Computed values

We ran GGA-PBEsol on MgCu2-type Ni2Y (compare: elements) and found that its V0 (PBEsol) is 14.72 Å^3/atom and its E_form at the PBEsol level is -0.439 eV per atom. As measured, Ni2Y (Fd-3m) has a volume of 15.36 Å³/atom (diffraction).